Formula  Space group  Case  Functional  Remark  Result  experimental value
TiCoNiAl  #47  -  DFT (r2SCAN)  -  V/N 12.3 Å3/atom  -
BeAl2Te3Se  #1  under uniaxial strain of -3% in the [100] direction  DFT (r2SCAN)  without LO-TO splitting  highest Γ-point phonon frequency 464 cm^-1  -
ordered PdS0.5Se0.5  #115  -  PET-OMAD-S (machine-learned potential)  -  bulk modulus B 92 GPa  -
MgCdHg2S4  #6  -  SOGGA11  -  bulk modulus B 41 GPa  -
beta-LiAl  -  biaxially strained by +1.5% in the (110) plane  DFT-PBEsol  -  electron-phonon coupling parameter 0.291; electron mean free path λ (300 K) 11.59 nm  -
RbNaAuSb  #40  -  r2SCAN+D4  doubtful  relative permittivity ε_r (electronic contribution, averaged over directions) 8.035; isotropically averaged refractive index n(λ → ∞) 2.835  -
Pb4SSeTe2  R3m  at 3 GPa  TASK  -  calculated minimum direct band gap 1.300 eV  -
A15 V3Sn  -  under uniaxial strain of -1% in the [110] direction  hybrid DFT (HSE06)  -  V/N 14.8 Å3/atom  unstrained V3Sn (Pm-3n): volume = 15.44 Å³/atom (diffraction)
D0a TiCu3  -  under uniaxial strain of -2% in the [010] direction  EAM (force field)  -  softest optical mode frequency at q = 0 (negative if unstable) 78.31 cm^-1  -
ordered Hf0.5Zr0.5B2  #191  -  mBEEF  -  formation energy from the elements -1.02 eV/atom  -
ZrVSi  #129  -  DFT (LDA)  -  V/N 15.6 Å3/atom  volume = 16.41 Å³/atom (diffraction)
KLi6PO6  #166  -  DFT-PBEsol  -  relative permittivity ε_r (electronic contribution, averaged over directions) 3.142; mean κ_lat (T = 300 K) 9.508 W/(m·K); basal-plane (⊥ c) lattice thermal conductivity at room temperature 9.520 W/(m·K); κ_L along the c axis at room temperature 9.485 W/(m·K); κ_l,avg (300 K, no isotope scattering) 9.639 W/(m·K); isotropically averaged refractive index n(λ → ∞) 1.773  -